According to PET-OMat-S+D3(BJ) (machine-learned potential), BiSbSe2I2 (Pmn21) (remark: without LO-TO splitting) has a highest zone-center phonon frequency of 205 cm-1. At the GGA-PBE level, ordered Pd2Ge0.5Si0.5 (P-6m2) shows a formation energy of -0.44 eV/atom. According to PBE0, Al4P2BiSb (Pmm2) has a calculated smallest direct gap of 1.565 eV. According to PBE+D3(BJ), a sheet of PbSnAs2 (remark: doubtful) has an electron affinity of 3.49 eV. At the GGA-PBEsol level, GePbO2 (P4mm) (at 3 GPa) shows a lattice constant a of 3.706 Å, a lattice constant c of 4.358 Å, a density of 8.649 g/cm³, a mean distance to the nearest neighbour of 2.111 Å and a mean distance from the Ge site to its 4 nearest neighbours of 2.038 Å. At the MACE-MPA-0 (machine-learned potential) level, barium lead hafnium oxide (BaPbHf2O6) (Pmm2) shows a volume of 14.8 Å³/atom. At the GGA-PBE level, ordered PbHf0.5Ti0.5O3 (Pmm2) (remark: doubtful) shows a mean electron effective mass of 1.10 m_e. At the GGA-PBE level, wurtzite AlSb (P63mc) ((0001) biaxial strain, ε = -1.2%) (remark: doubtful) shows a static dielectric constant of 12.9. As measured, unstrained AlSb (F-43m) has a static permittivity of 12.04. At the GGA-PBE level, ordered In0.5Al1.5O3 (Cm) shows a volume of 10.7 Å³/atom. At the GGA-PBEsol level, HgPbAsBr (R3m) shows a volume of 35.3 Å³/atom. According to GGA-PBEsol, indium gallium aluminum arsenide (InGaAlAs3) (Cm) ([001] axis strained uniaxially by +0.5%) has a longest distance from As to its first shell of neighbours of 2.637 Å and a mean transverse strain of -0.166 %. At the r²SCAN level, NiAl5 (C2/m) (+4.5% biaxial strain in the (001) plane) shows a volume of 15.2 Å³/atom. At the GGA-PBE level, ordered GaAs0.4Sb0.6 (R3m) ([0001] axis strained uniaxially by +3%) shows a calculated band gap of 0.00 eV. At the GGA-PBEsol level, HfZrS4 (P-4m2) shows a lowest optical phonon at the zone centre (negative if imaginary) of -63.37 cm⁻¹. At the GGA-PBEsol level, ruthenium palladium nickel germanide (RuPdNi2Ge4) (Pm) shows a volume of 14.2 Å³/atom. At the r²SCAN+D3(BJ) level, In2CS (P3m1) ((0001) biaxial strain, ε = -1%) shows an energy relative to the unstrained cell of 2.593 meV/atom and a mean in-plane stress, positive in tension of -2.011 GPa.